Calculated properties

Task: estimate the DFT-HSE06 result for C10H8I2N2Pd (C2/c) (remark: doubtful: it includes the strain energy of another functional's geometry).
Answer: formation energy -0.09 eV/atom

Q: What does DFT (LDA) give for MgHf3N (Pm-3m)?
A: The formation energy is -0.92 eV/atom.

Task: estimate the DFT-r2SCAN result for WCo6Al5 (Cmmm) (spins ferromagnetic) (remark: doubtful: it includes the strain energy of another functional's geometry).
Answer: formation energy -0.46 eV/atom

Task: estimate the MS2 result for Ca8Rh (Fm-3m) (remark: doubtful: it includes the strain energy of another functional's geometry).
Answer: formation energy -0.07 eV/atom

Experimentally, HfNi3 (P63/mmc) has a formation enthalpy of -0.52 eV per atom.
Task: estimate the DFT-r2SCAN result for HfNi3 (Pmmn).
Answer: formation energy -0.44 eV/atom

Task: estimate the DFT-r2SCAN result for MgAg2SnSe4 (I-4).
Answer: formation energy -0.59 eV/atom

Q: What does DFT-PBEsol give for ZrRuCoGa (F-43m)?
A: The formation energy is -0.53 eV/atom.

Q: What does LAK give for Si3Ge2Sn (I-4m2) (remark: doubtful: it includes the strain energy of another functional's geometry)?
A: The formation energy is 0.11 eV/atom.

Task: estimate the DFT-r2SCAN result for Au2In3Bi2 (Fmm2) (remark: doubtful: it includes the strain energy of another functional's geometry).
Answer: formation energy 0.02 eV/atom

Task: estimate the DFT-PBEsol result for ordered TiFeIrAl0.5Ga0.5 (P-4m2).
Answer: formation energy -0.76 eV/atom

Q: What does DFT-r2SCAN give for Sn3ZrS3Se5 (Cm) (remark: doubtful: it includes the strain energy of another functional's geometry)?
A: The formation energy is -0.71 eV/atom.

Task: estimate the DFT-PBEsol result for Ag3HfRh8 (P3m1).
Answer: formation energy 0.00 eV/atom